Simulation summary

Task: estimate the HISS result for a (11-20)-oriented BGa3InP5 surface in R3m (3.8 Å thin film).
Answer: EA 3.6 eV

Task: estimate the HLE17 result for a two-dimensional crystal of As2O3.
Answer: EA 3.1 eV

Q: What does r2SCAN give for a (11-20)-oriented AlC2Nb surface in R-3m (6.2 Å thin film)?
A: The EA is 4.2 eV.

Task: estimate the rVV10 result for a two-dimensional crystal of BGaNP in C2/m (number of layers: 2).
Answer: EA 4.0 eV

Q: What does LDA give for the (010) surface of SrW2O6 in C2/m (4.4 Å film)?
A: The EA is 4.3 eV.

Task: estimate the r2SCAN result for a (1 1 0)-oriented Rb2Te5 surface in C2/m (20.2 Å thin film).
Answer: EA 2.8 eV

Q: What does N12 give for a (0 0 1)-oriented Na4O5U surface in I4/m (9.2 Å thin film)?
A: The EA is 2.1 eV.

Task: estimate the LDA result for the (010) surface of LiTlZnSe2 in C2/m (6.2 Å film).
Answer: EA 3.6 eV

Q: What does sX-LDA give for a (1 1 0)-oriented GeIn2S surface in I-42d (6.3 Å thin film)?
A: The EA is 4.3 eV.

Q: What does optPBE-vdW give for a (1 0 0)-oriented AsBaCu surface in I41md (4.4 Å thin film)?
A: The EA is 2.2 eV.

Task: estimate the HSE06 result for a (11-20)-oriented C2SiTi surface in R3m (7.9 Å thin film) (remark: doubtful: the cells may differ in a second way, such as a distortion that only some of them made, so their differences needn't come from the stated change).
Answer: EA 3.7 eV

Q: What does LDA give for a (11-20)-oriented GeS surface in R3m (7.5 Å thin film)?
A: The EA is 4.2 eV.
In the lab, GeS (Pnma) shows an electron affinity of 4.11 eV (photoemission ionisation energy minus band gap).

Q: What does TASK give for a (1 0 0)-oriented Ag2Al2SSe3 surface in C2 (16.3 Å thin film)?
A: The EA is 3.8 eV.

Q: What does r2SCAN give for the (010) surface of Hg3Se2Te in Cc (13.3 Å film)?
A: The EA is 4.8 eV.

Q: What does r2SCAN give for the (010) surface of Na2PtS2 in Immm (13.2 Å film)?
A: The EA is 4.1 eV.

Task: estimate the r2SCAN result for a (0 1 0)-oriented AuS2Sb surface in P-1 (11.6 Å thin film).
Answer: EA 4.4 eV

Q: What does HISS+SOC give for a (1 0 0)-oriented In2SSe surface in Pmn21 (10.1 Å thin film)?
A: The EA is 4.1 eV.

Task: estimate the HISS result for a (0 0 1)-oriented O4SbV surface in P21/c (7.7 Å thin film) (remark: not the ground state; doubtful).
Answer: EA 4.7 eV

Task: estimate the TASK result for a (11-20)-oriented CdPb2Se2Te surface in P-3m1 (8.6 Å thin film).
Answer: EA 3.0 eV

Task: estimate the HISS result for a two-dimensional crystal of S5SeSn2Zr in Cm (number of layers: 2).
Answer: EA 5.4 eV

Task: estimate the r2SCAN result for a (0001)-oriented CdO surface in P63/m (7.4 Å thin film).
Answer: EA 4.7 eV

Task: estimate the r2SCAN+D3(BJ) result for a (0 0 1)-oriented pseudobrookite O5Sc2Ti surface (20.0 Å thin film).
Answer: EA 4.0 eV

Task: estimate the r2SCAN result for a (0 1 0)-oriented Ag2RaSe4Si surface in I222 (10.9 Å thin film).
Answer: EA 3.5 eV

Task: estimate the WC result for a (1 1 0)-oriented HfO2 surface in C2/m (8.9 Å thin film).
Answer: EA 2.4 eV
Experiment gives HfO2 (phase not stated) an electron affinity of 2.5 eV.